Calculated properties

At the HSE06 hybrid DFT level, monoclinic AlSiGe$_{2}$C$_{3}$N (space group Pm, #6) shows a V/N of 11.2 Å³ per atom.

According to WC, hexagonal MgGe$_{2}$ (space group P6/mmm, #191) has a V/N of 18.9 Å³ per atom.

At the DFT (PBEsol) level, monoclinic Na$_{3}$CrH$_{6}$ (space group C2/m, #12) shows a V/N of 11.1 Å³ per atom.

Experimentally, Np (Pnma) has a volume of 19.22 Å³/atom (diffraction). According to BEEF-vdW, cubic neptunium (Np) (space group Im$\bar{3}$m, #229) has a V/N of 17.9 Å³ per atom.

At the PET-MAD-S 1.6 (machine-learned potential) level, tetragonal Mg$_{2}$Y$_{3}$ (space group P4/mmm, #123) (at 6 gigapascals) shows a V/N of 25.5 Å³ per atom.

At the r2SCAN meta-GGA level, tetragonal Ni$_{3}$Pt$_{4}$Cu (space group P4/mmm, #123) (ε_[001] = +1%, uniaxial) (remark: doubtful) shows a V/N of 13.3 Å³ per atom.

At the r2SCAN meta-GGA level, orthorhombic Nb$_{2}$WCo$_{5}$ (space group Imm2, #44) shows a V/N of 12.6 Å³ per atom.

At the DFT (PBEsol) level, tetragonal MnCo$_{2}$Ni (space group I$\bar{4}$m2, #119) shows a V/N of 10.3 Å³ per atom.

At the DFT (PBEsol) level, Hg6SSeTe4 (space group P3m1) shows a V/N of 32.1 Å³ per atom.

According to r2SCAN meta-GGA, Ni2Si3Ge (space group Pn-3m) has a V/N of 13.6 Å³ per atom.

At the SG4 level, orthorhombic Na$_{2}$InGaTe$_{4}$ (space group Amm2, #38) shows a V/N of 35.6 Å³ per atom.

According to DFT (PBEsol), Co2PtNi3 (space group P3m1) has a V/N of 11.5 Å³ per atom.

At the DFT (PBEsol) level, cubic K$_{2}$MgPbI$_{6}$ (space group Fm$\bar{3}$m, #225) shows a V/N of 43.0 Å³ per atom.

At the PET-OMat-S (machine-learned potential) level, tetragonal SrLa$_{2}$Te$_{2}$F$_{4}$ (space group I4/mmm, #139) shows a V/N of 21.5 Å³ per atom.

According to DFT (PBEsol), tetragonal V$_{3}$Fe$_{4}$ (space group I4/mmm, #139) (-1% biaxial strain parallel to (001)) (remark: doubtful) has a V/N of 11.5 Å³ per atom.

At the DFT (PBEsol) level, trigonal MgZrN$_{2}$ (space group P3m1, #156) shows a V/N of 12.6 Å³ per atom.